Relaxed structures from a DFT study of Y on Ti's site in TiO2 (I41/amd)

They can include metastable forms and reference structures, such as a clean host or a free molecule. Learned potentials proposed many of the starting structures, and made any amorphous part.

A periodic cell (O48Ti23Y, charge +1), relaxed in r2SCAN with forces of up to 0.29 eV/Å left:
72
Lattice="0 0 9.58 -7.5551 7.5551 0 -9.4438 -1.8888 4.79" pbc="T T T"
Ti -7.522 6.501 1.202
Ti -3.859 2.881 1.264
O -9.406 6.692 1.596
O -5.729 2.844 1.682
O -7.662 2.617 3.221
O -11.291 6.631 3.185
O -7.526 6.701 3.165
O -3.866 2.864 3.287
Ti -9.5 3.129 3.472
Ti -5.585 -0.941 3.61
Ti -5.731 2.79 3.65
Ti -9.399 6.755 3.568
O -9.351 4.86 3.866
O -1.912 1.022 4.025
O -13.235 4.744 4.019
O -5.789 4.69 4.01
O -5.637 0.919 4.063
O -9.517 2.942 5.338
O -9.158 -1.183 5.407
O -5.621 -0.945 5.61
O -5.601 2.806 5.631
O -13.213 2.855 5.6
O -9.435 6.635 5.553
Y -9.46 0.873 5.894
Ti -1.81 1.01 5.929
Ti -13.206 4.727 6.012
Ti -5.674 4.702 5.989
Ti -9.445 4.754 5.955
Ti -5.575 0.922 6.056
O -15.074 4.594 6.424
O -7.561 4.666 6.368
O -11.318 4.777 6.379
O -3.631 0.911 6.548
O -11.491 0.954 6.513
O -7.39 0.96 6.507
O -9.45 4.544 7.908
O -5.687 4.739 7.98
O -13.189 4.764 7.997
O -9.459 0.933 8.128
O -5.595 0.896 8.093
O -1.676 1.429 8.074
Ti -7.63 0.893 8.403
Ti -11.405 1.055 8.407
Ti -7.566 4.572 8.353
Ti -15.082 4.674 8.385
Ti -11.297 4.796 8.372
Ti -3.854 1.023 8.471
O -7.769 6.438 8.701
O -7.5 -0.982 8.791
O -7.494 2.755 8.819
O -11.39 2.886 8.79
O -3.81 2.887 8.842
O -11.092 6.667 8.789
O -7.584 0.894 10.418
O -11.326 0.994 10.411
O -3.823 0.979 10.426
O -15.046 4.683 10.369
O -7.538 4.652 10.358
O -11.351 4.775 10.351
Ti -7.474 -0.979 10.733
Ti -7.585 2.756 10.803
Ti -11.384 2.882 10.764
Ti -11.286 6.642 10.77
O -9.41 -1.113 11.124
O -9.474 2.924 11.104
O -5.622 -0.94 11.187
O -13.241 2.833 11.196
O -7.496 -0.945 12.748
O -11.366 2.944 12.74
Ti -9.271 -1.267 13.085
O -10.083 0.553 13.211
Ti -13.248 2.864 13.188

A periodic cell (O96Ti47Y, charge +1), relaxed in r2SCAN with forces of up to 0.11 eV/Å left:
144
Lattice="0 -7.5551 9.58 0 7.5551 9.58 -11.3326 -7.5551 0" pbc="T T T"
O -3.78 -2.804 0.791
Ti -7.506 -4.728 1.257
O -5.631 -4.716 1.649
O -1.875 -0.896 1.611
O -11.33 -8.504 3.19
O -3.748 -4.718 3.199
O -3.78 -0.937 3.183
O -7.486 -4.773 3.271
Ti -9.422 -8.515 3.617
Ti -9.463 -4.728 3.625
Ti -5.657 -4.724 3.64
Ti -5.665 -0.948 3.596
Ti -1.896 -0.916 3.593
O -9.432 -6.629 4.012
O -5.651 -2.833 4.022
O -1.903 -2.814 3.979
O -1.926 0.943 4.013
O -5.578 -6.621 4.058
O -9.426 -8.514 5.613
O -9.386 -4.728 5.622
O -5.614 -4.733 5.632
O -1.859 -4.709 5.563
O -5.666 -0.95 5.588
O -1.916 -0.936 5.58
O -1.968 2.832 5.623
Ti -9.452 -10.421 5.988
Ti -9.405 -6.62 5.97
Ti -5.623 -6.62 6.006
Ti -9.424 -2.846 5.99
Ti -5.673 -2.83 5.999
Ti -1.931 -2.821 5.964
Ti -5.666 0.93 5.987
Ti -1.915 0.948 5.989
O -0.02 -2.77 6.316
O -7.508 -6.629 6.407
O -7.547 -2.849 6.412
O -3.789 -2.843 6.403
O -3.795 0.931 6.413
O -0.001 0.981 6.357
O -0.005 4.691 6.366
O -3.673 -6.634 6.52
O -1.911 -2.745 7.949
O -9.515 -10.559 7.993
O -5.666 -6.626 8.036
O -9.436 -6.548 7.952
O -9.45 -2.804 7.981
O -5.671 -2.785 7.993
O -5.668 0.928 7.997
O -1.898 0.978 7.975
O -1.916 4.599 7.955
O -1.727 -6.167 8.082
Ti -0.043 -2.545 8.257
Ti -0.013 1.047 8.3
Ti -0.011 4.652 8.316
Ti -7.585 -10.414 8.408
Ti -7.608 -6.614 8.397
Ti -7.557 -2.828 8.403
Ti -3.799 -2.794 8.402
Ti -7.508 0.946 8.417
Ti -3.78 0.973 8.403
Ti -3.89 -6.542 8.455
O -0.736 -5.139 8.466
O -11.262 -8.378 8.661
O -0.246 6.471 8.713
O -7.65 -8.511 8.781
O -3.622 -8.449 8.784
O -11.321 -4.722 8.79
O -7.556 -4.72 8.794
O -3.824 -4.676 8.831
O -7.583 -0.94 8.816
O -3.781 -0.919 8.813
O -3.825 2.85 8.802
O -0.047 -2.733 10.136
O -11.042 -14.401 10.22
O -0.01 0.941 10.335
O -7.511 -10.391 10.38
O -7.55 -6.619 10.368
O -3.842 -6.586 10.405
O -11.297 -2.878 10.351
O -7.521 -2.841 10.38
O -3.8 -2.805 10.394
O -7.56 0.937 10.399
O -3.768 0.965 10.388
Y -0.032 -4.797 10.718
Ti -11.327 -8.474 10.77
Ti -7.543 -8.512 10.771
Ti -3.766 -8.478 10.782
Ti -11.328 -4.746 10.808
Ti -7.563 -4.726 10.781
Ti -3.853 -4.678 10.841
Ti -11.319 -1.043 10.817
Ti -7.551 -0.954 10.806
Ti -3.783 -0.92 10.796
Ti -3.777 2.853 10.781
O -9.446 -8.525 11.172
O -5.661 -8.496 11.178
O -9.444 -4.744 11.184
O -5.712 -4.723 11.237
O -9.414 -1.078 11.232
O -5.662 -0.931 11.219
O -1.885 -0.938 11.183
O -1.884 2.855 11.174
O -9.311 -12.206 11.296
O -2.054 -4.764 11.311
O -11.327 -8.523 12.732
O -7.552 -8.514 12.756
O -7.587 -4.727 12.787
O -3.767 -0.959 12.784
O -7.54 -0.899 12.803
O 0 2.828 12.76
O -3.859 -4.676 12.864
O -0.012 -4.747 12.942
Ti -9.431 -8.53 13.159
Ti -9.442 -4.728 13.17
Ti -5.701 -4.713 13.235
Ti -1.924 -4.72 13.222
Ti -5.659 -0.952 13.203
Ti -1.891 -0.978 13.169
Ti -1.901 2.88 13.154
O -9.424 -10.394 13.59
O -9.441 -6.631 13.563
O -5.695 -6.619 13.603
O -9.435 -2.847 13.595
O -5.729 -2.818 13.623
O -1.891 -2.831 13.587
O -1.872 0.945 13.573
O -9.403 -8.517 15.152
O -9.482 -4.747 15.159
O -5.693 -4.719 15.209
O -5.645 -0.938 15.204
O -1.911 -0.949 15.169
Ti -9.401 -6.63 15.511
Ti -1.84 0.961 15.46
Ti -5.687 -2.825 15.606
Ti -1.924 -2.838 15.579
O -11.325 -6.767 15.921
O -7.551 -6.627 15.985
O -7.583 -2.835 16.012
O -3.808 -2.801 15.987
O -9.417 -6.569 17.537
O -5.684 -2.778 17.593
Ti -11.187 -6.908 17.886
Ti -3.784 -2.8 17.973
O -7.526 -4.733 18.4

A periodic cell (O48Ti23Y, atomic moments summing to 0.8 μB), relaxed in r2SCAN with forces of up to 0.25 eV/Å left:
72
Lattice="0 0 9.58 -7.5551 7.5551 0 -9.4438 -1.8888 4.79" pbc="T T T"
Ti -7.54 6.552 1.173
Ti -3.837 2.85 1.259
O -9.432 6.639 1.587
O -5.707 2.857 1.66
O -7.614 2.717 3.214
O -11.325 6.642 3.187
O -7.541 6.701 3.152
O -3.856 2.844 3.279
Ti -9.469 3.022 3.489
Ti -5.644 -0.944 3.607
O -9.437 0.939 3.594
Ti -5.682 2.799 3.649
Ti -9.428 6.698 3.562
O -9.389 4.84 3.896
O -5.681 0.92 4.045
O -1.927 0.991 4.027
O -13.207 4.718 4.006
O -5.763 4.707 4.007
O -9.363 -1.108 5.396
O -9.539 2.986 5.398
O -5.673 -0.954 5.597
O -13.237 2.839 5.597
O -5.619 2.818 5.617
O -9.451 6.637 5.559
Y -9.438 0.939 5.94
Ti -5.599 0.92 6.048
Ti -1.871 0.976 5.989
Ti -13.218 4.718 5.998
Ti -5.67 4.707 5.988
Ti -9.455 4.77 5.958
O -3.732 0.917 6.445
O -15.102 4.673 6.399
O -7.563 4.689 6.373
O -11.338 4.786 6.397
O -11.475 0.947 6.53
O -7.406 0.98 6.534
O -9.451 4.603 7.938
O -1.824 1.05 7.998
O -13.217 4.713 7.985
O -5.667 4.676 7.974
O -5.578 0.898 8.072
O -9.439 0.935 8.183
Ti -7.567 4.628 8.347
Ti -7.535 0.907 8.44
Ti -11.34 0.982 8.437
Ti -3.754 0.973 8.438
Ti -15.109 4.691 8.382
Ti -11.326 4.751 8.381
O -7.601 6.481 8.681
O -7.493 -0.975 8.804
O -7.491 2.779 8.823
O -3.751 2.849 8.834
O -11.378 2.858 8.805
O -11.207 6.618 8.799
O -7.547 4.69 10.349
O -7.545 0.916 10.437
O -11.351 0.969 10.434
O -3.813 0.955 10.406
O -15.084 4.693 10.371
O -11.368 4.747 10.37
Ti -7.515 -0.974 10.765
Ti -7.567 2.798 10.784
Ti -11.365 2.858 10.766
Ti -11.32 6.62 10.78
O -9.423 -1.054 11.101
O -9.461 2.947 11.103
O -5.649 -0.96 11.196
O -13.234 2.861 11.198
O -7.542 -0.953 12.76
O -11.34 2.819 12.758
Ti -9.416 -1.145 13.064
Ti -13.24 2.827 13.186

A periodic cell (O48Ti23Y, charge +1), relaxed in HSE06 with forces of up to 0.14 eV/Å left:
72
Lattice="0 0 9.58 -7.5551 7.5551 0 -9.4438 -1.8888 4.79" pbc="T T T"
Ti -7.519 6.5 1.206
Ti -3.851 2.879 1.26
O -9.411 6.684 1.603
O -5.722 2.835 1.685
O -7.654 2.677 3.204
O -11.299 6.654 3.174
O -7.528 6.691 3.154
O -3.867 2.865 3.276
Ti -9.49 3.182 3.465
Ti -5.583 -0.943 3.61
Ti -5.716 2.798 3.646
Ti -9.403 6.771 3.556
O -9.371 4.886 3.868
O -1.904 1.024 4.045
O -13.227 4.742 4.03
O -5.766 4.696 4.022
O -5.661 0.92 4.067
O -9.504 2.955 5.319
O -9.176 -1.194 5.41
O -9.436 6.633 5.539
O -5.614 -0.943 5.599
O -5.608 2.807 5.613
O -13.212 2.855 5.591
Y -9.468 0.876 5.887
Ti -1.813 1.007 5.935
Ti -5.587 0.922 6.047
Ti -13.204 4.725 6.013
Ti -5.668 4.704 5.989
Ti -9.446 4.762 5.965
O -15.069 4.602 6.439
O -7.559 4.666 6.377
O -11.318 4.768 6.394
O -7.389 0.945 6.515
O -11.494 0.951 6.529
O -3.632 0.921 6.553
O -9.45 4.575 7.901
O -5.676 4.716 7.967
O -13.188 4.757 7.987
O -9.458 0.934 8.108
O -5.598 0.917 8.082
O -1.66 1.377 8.101
Ti -7.557 4.567 8.345
Ti -7.653 0.895 8.406
Ti -11.404 1.059 8.41
Ti -15.081 4.677 8.384
Ti -11.303 4.794 8.376
Ti -3.881 1.023 8.467
O -7.724 6.42 8.701
O -7.507 -0.979 8.806
O -7.517 2.755 8.825
O -11.382 2.878 8.803
O -3.796 2.887 8.849
O -11.142 6.659 8.8
O -7.532 4.654 10.349
O -11.343 4.771 10.343
O -7.577 0.898 10.409
O -11.326 0.992 10.403
O -3.823 0.977 10.41
O -15.048 4.684 10.36
Ti -7.475 -0.979 10.735
Ti -7.578 2.76 10.806
Ti -11.377 2.879 10.773
Ti -11.292 6.64 10.765
O -9.414 -1.101 11.133
O -9.47 2.918 11.116
O -5.627 -0.945 11.196
O -13.233 2.834 11.205
O -7.494 -0.961 12.741
O -11.356 2.946 12.733
Ti -9.261 -1.29 13.088
O -10.119 0.483 13.229
Ti -13.242 2.862 13.188

A periodic cell (O48Ti23Y, charge +1), relaxed in DD-RSH-CAM with forces of up to 0.10 eV/Å left:
72
Lattice="0 0 9.58 -7.5551 7.5551 0 -9.4438 -1.8888 4.79" pbc="T T T"
Ti -7.515 6.495 1.208
Ti -3.849 2.875 1.26
O -9.413 6.671 1.613
O -5.717 2.821 1.691
O -7.528 6.675 3.143
O -7.648 2.725 3.186
O -11.303 6.675 3.165
O -3.865 2.86 3.268
Ti -9.486 3.206 3.459
Ti -5.586 -0.937 3.614
Ti -5.704 2.802 3.648
Ti -9.408 6.77 3.551
O -9.399 4.903 3.882
O -13.222 4.74 4.035
O -5.745 4.7 4.032
O -5.677 0.925 4.079
O -1.898 1.022 4.053
O -9.485 2.963 5.3
O -9.205 -1.202 5.405
O -9.431 6.644 5.538
O -5.601 -0.943 5.588
O -5.612 2.808 5.603
O -13.226 2.854 5.579
Y -9.477 0.876 5.883
Ti -1.817 1.01 5.937
Ti -5.603 0.923 6.048
Ti -13.202 4.724 6.007
Ti -5.66 4.705 5.989
Ti -9.444 4.774 5.966
O -15.069 4.616 6.446
O -7.555 4.669 6.387
O -11.317 4.757 6.402
O -7.396 0.929 6.524
O -11.497 0.961 6.54
O -3.633 0.923 6.562
O -9.448 4.609 7.889
O -5.67 4.697 7.954
O -13.189 4.753 7.973
O -9.458 0.933 8.101
O -5.601 0.936 8.066
O -1.668 1.33 8.094
Ti -7.554 4.569 8.342
Ti -7.646 0.898 8.412
Ti -11.393 1.052 8.415
Ti -15.08 4.682 8.385
Ti -11.308 4.784 8.376
Ti -3.885 1.022 8.467
O -7.678 6.413 8.712
O -7.511 -0.979 8.819
O -7.535 2.758 8.828
O -11.374 2.877 8.813
O -11.175 6.657 8.811
O -3.782 2.883 8.86
O -7.528 4.647 10.342
O -11.337 4.768 10.334
O -7.576 0.898 10.399
O -11.329 0.991 10.396
O -3.813 0.975 10.398
O -15.055 4.688 10.353
Ti -7.479 -0.976 10.739
Ti -7.572 2.763 10.801
Ti -11.371 2.877 10.773
Ti -11.297 6.639 10.765
O -9.469 2.913 11.129
O -9.413 -1.096 11.152
O -5.627 -0.948 11.209
O -13.23 2.84 11.215
O -7.495 -0.964 12.736
O -11.348 2.943 12.723
Ti -9.257 -1.296 13.094
O -10.156 0.443 13.235
Ti -13.237 2.86 13.186
